SrPb2SnTeSe3 in No. 47
functional: r²SCAN+rVV10
atomic volume: 30.4 A^3/atom

Cs4Ag2TaVS8 in No. 22
functional: DFT-HSE06
atomic volume: 33.3 A^3/atom

Cr2SnBi4 in No. 11
functional: r²SCAN+rVV10
atomic volume: 28.3 A^3/atom

Fe3Pd3Pt2 in No. 21
functional: DFT-r2SCAN
atomic volume: 14.2 A^3/atom

Sc2O3 in Immm
functional: DFT-r2SCAN
atomic volume: 12.5 A^3/atom
expt.: Sc2O3 (Ia-3): volume 11.89 Å³/atom (296 K, diffraction)

BiPd2ZrS6 in No. 2
functional: r²SCAN+rVV10
atomic volume: 23.0 A^3/atom

NaAgCuAuS2 in No. 119
functional: DFT-r2SCAN
atomic volume: 19.6 A^3/atom

Bi3NbO5 in Pc
functional: r²SCAN+rVV10
atomic volume: 16.7 A^3/atom

Ag2CoGe2Te5 in No. 7
functional: r²SCAN+rVV10
atomic volume: 24.5 A^3/atom

MgHfZn2 in No. 123
functional: DFT-r2SCAN
atomic volume: 17.4 A^3/atom

Ca3Sb in No. 221
functional: DFT-r2SCAN
atomic volume: 31.1 A^3/atom

GaZr2MoN5 in No. 1, non-spin-polarized
functional: DFT-r2SCAN
atomic volume: 12.3 A^3/atom

Y3FeNi in No. 12
functional: DFT-r2SCAN
atomic volume: 23.5 A^3/atom

WSe2 in No. 62
functional: DFT-r2SCAN
atomic volume: 22.6 A^3/atom
expt.: WSe2 (P63/mmc): volume 20.15 Å³/atom (diffraction)

Mn4Os2O9 in No. 165
functional: r²SCAN+U
atomic volume: 11.3 A^3/atom

CoAl3O6 in No. 146
functional: DFT-r2SCAN
atomic volume: 8.5 A^3/atom

Ru4C in No. 166, non-spin-polarized
functional: DFT-r2SCAN
atomic volume: 12.1 A^3/atom

Ga4O5 in C2/c
functional: DFT-r2SCAN
atomic volume: 11.9 A^3/atom

Ti7Tc3O20 in I41md
functional: r²SCAN+U
atomic volume: 10.7 A^3/atom

La2PrScSe6 in P21/c, no spin
functional: DFT-r2SCAN
atomic volume: 28.3 A^3/atom

TiMn2Rh in I4/mmm
functional: DFT-r2SCAN
atomic volume: 14.3 A^3/atom

InSbO3 in Pnma
functional: r²SCAN+rVV10
atomic volume: 14.1 A^3/atom

NaAg2F6 in No. 15
functional: DFT-HSE06
atomic volume: 15.1 A^3/atom

GeMo2N4 in No. 119
functional: DFT-r2SCAN
atomic volume: 10.8 A^3/atom